Computed values

Crystal & Space group & System & Method & Remark & Result & experiment \\
\hline
AlBN2 & P-4m2 & +2% biaxial strain in the (100) plane, other dimensions held & DFT-PBEsol & doubtful & reciprocal of the direction-averaged inverse hole effective mass 0.700 m_0 & - \\
LiBiO$_3$ (lithium bismuthate) & C2/m & - & DFT-PBEsol & doubtful & reciprocal of the direction-averaged inverse hole effective mass 1.617 m_0 & - \\
AlB$_2$InN$_4$ & P3m1 & - & DFT-PBEsol & - & reciprocal of the direction-averaged inverse hole effective mass 0.851 m_0; Hill-averaged shear modulus G$_H$ 74.96 GPa; modulus of elasticity (Hill average) 201.5 GPa; elastic stiffness coefficient c$_{11}$ 282.7 GPa; elastic stiffness coefficient c$_{12}$ 187.6 GPa & - \\
CO$_2$ (carbon dioxide) & P6$_2$22 & - & DFT-r2SCAN & doubtful & reciprocal of the direction-averaged inverse hole effective mass 1.657 m_0 & - \\
MgO$_4$SnZn$_2$ & P$\bar{4}$2m & -1.6% strain applied along the [001] axis & DFT-PBE & doubtful & reciprocal of the direction-averaged inverse hole effective mass 1.686 m_0 & - \\
Ag$_3$PO$_4$ (silver phosphate) & C2/c & +2% (010) biaxial strain, out-of-plane dimension fixed & DFT-PBE & - & reciprocal of the direction-averaged inverse hole effective mass 1.511 m_0; E$_{strain}$ 3.313 meV atom⁻¹; mean in-plane stress σ$_∥$ (positive = tensile) 2.037 GPa & - \\
LaMoNaO$_5$ & P4/nmm & - & DFT-r2SCAN & - & reciprocal of the direction-averaged inverse hole effective mass 2.157 m_0 & - \\
BaSrTi$_2$O$_6$ (BST50) & P4/mmm & under +1.5% shear between [110] and [001] & DFT-PBEsol & doubtful & reciprocal of the direction-averaged inverse hole effective mass 1.146 m_0 & - \\
Ta$_2$O$_5$ (tantalum pentoxide) & Pmmn & +1% (100) biaxial strain, out-of-plane dimension fixed & DFT-PBEsol & - & reciprocal of the direction-averaged inverse hole effective mass 2.240 m_0; E$_{strain}$ 3.846 meV atom⁻¹; mean in-plane stress σ$_∥$ (positive = tensile) 4.685 GPa & - \\
AlBa$_2$O$_6$V & Pmm2 & - & DFT-PBE & - & reciprocal of the direction-averaged inverse hole effective mass 1.375 m_0 & - \\
Cd2SnSiO6 & R3 & -3.6% biaxial strain in the (10-10) plane & DFT-PBEsol & doubtful & reciprocal of the direction-averaged inverse hole effective mass 2.401 m_0; E$_{strain}$ 25.00 meV atom⁻¹ & - \\
MgO$_6$Si$_2$Zn & R3 & - & revPBE & doubtful & reciprocal of the direction-averaged inverse hole effective mass 2.774 m_0 & - \\
O$_4$PaY & I4$_1$/amd & (001) plane strained biaxially by +3% & DFT-r2SCAN & - & reciprocal of the direction-averaged inverse hole effective mass 1.115 m_0; E$_{strain}$ 30.90 meV atom⁻¹; mean in-plane stress σ$_∥$ (positive = tensile) 12.29 GPa & - \\
huntite-type B$_4$Fe$_3$LaO$_{12}$ & - & (0001) plane strained biaxially by +0.75% & rSCAN & not the ground state; doubtful & reciprocal of the direction-averaged inverse hole effective mass 2.486 m_0 & - \\
Al$_4$As$_6$GaIn & C222 & (001) plane strained biaxially by -1.2% & DFT (LDA) & - & reciprocal of the direction-averaged inverse hole effective mass 0.173 m_0 & - \\
C$_5$Si$_4$Sn & I$\bar{4}$ & - & DFT-PBEsol & - & reciprocal of the direction-averaged inverse hole effective mass 0.475 m_0 & - \\
ScN (scandium nitride) & P6$_3$/mmc & +1.5% (0001) biaxial strain, out-of-plane dimension fixed & optB88-vdW & - & reciprocal of the direction-averaged inverse hole effective mass 0.354 m_0; E$_{strain}$ 7.018 meV atom⁻¹; mean in-plane stress σ$_∥$ (positive = tensile) 5.353 GPa & - \\
AsSbSeTe2 & R3m & - & r2SCAN+D3(BJ) & doubtful & reciprocal of the direction-averaged inverse hole effective mass 0.370 m_0 & - \\
F$_{10}$HfSn$_3$ & Pmmm & - & DFT-PBE & doubtful & reciprocal of the direction-averaged inverse hole effective mass 2.117 m_0 & - \\
AgCl$_2$Na & R$\bar{3}$m & - & LAK & doubtful & reciprocal of the direction-averaged inverse hole effective mass 1.832 m_0 & - \\
Cu$_2$GaInO$_4$ & P$\bar{3}$m1 & - & DFT (LDA) & doubtful & reciprocal of the direction-averaged inverse hole effective mass 2.830 m_0 & - \\
Ca$_4$I$_5$Sb & I4/mmm & - & PBE+D3(BJ) & - & reciprocal of the direction-averaged inverse hole effective mass 0.578 m_0 & - \\
Cs2SnCdI6 & P4/m & +1.5% biaxial strain in the (100) plane & DFT-PBE & - & reciprocal of the direction-averaged inverse hole effective mass 0.344 m_0; E$_{strain}$ 1.484 meV atom⁻¹; mean in-plane stress σ$_∥$ (positive = tensile) 0.351 GPa & - \\
CuKN$_2$Ti & P$\bar{4}$m2 & - & LDA (VWN) & - & reciprocal of the direction-averaged inverse hole effective mass 1.447 m_0 & - \\
omeiite (As$_2$Os) & - & +1.5% (010) biaxial strain, out-of-plane dimension fixed & DFT-PBE & - & reciprocal of the direction-averaged inverse hole effective mass 1.104 m_0; E$_{strain}$ 9.149 meV atom⁻¹; mean in-plane stress σ$_∥$ (positive = tensile) 5.592 GPa & - \\
GeMg$_2$N$_4$Sn & Pc & +2% strain applied along the [001] axis & DFT-PBEsol & - & reciprocal of the direction-averaged inverse hole effective mass 0.490 m_0; E$_{strain}$ 2.815 meV atom⁻¹; uniaxial stress (tension positive) 3.653 GPa & - \\
BaAl2TiO6 & R32 & - & DFT-PBE & - & reciprocal of the direction-averaged inverse hole effective mass 1.000 m_0 & - \\
Hf$_3$Se$_8$Sn & P$\bar{4}$ & - & WC & - & reciprocal of the direction-averaged inverse hole effective mass 1.357 m_0 & - \\
β-InSe & P63/mmc & -4.5% biaxial strain in the (0001) plane, other dimensions held & DFT (LDA) & - & reciprocal of the direction-averaged inverse hole effective mass 0.340 m_0; E$_{strain}$ 36.94 meV atom⁻¹; mean in-plane stress σ$_∥$ (positive = tensile) -5.161 GPa & unstrained InSe (3-layer polytype, R3m): hole mass 0.73 m_e (in the basal plane, photoluminescence of acceptor levels) \\
beta-germanium nitride & P6$_3$/m & +1.2% strain applied along the [1$\bar{1}$00] axis & DFT-PBEsol & doubtful & reciprocal of the direction-averaged inverse hole effective mass 4.956 m_0 & - \\
AlGa$_3$N$_4$ & R$\bar{3}$m & (0001) plane strained biaxially by +1.5% & PBE+D4 & - & reciprocal of the direction-averaged inverse hole effective mass 0.715 m_0 & - \\
BaO$_6$SnZr$_2$ & Pmm2 & (010) plane strained biaxially by -1.2% & DFT-PBE & doubtful & reciprocal of the direction-averaged inverse hole effective mass 2.181 m_0 & - \\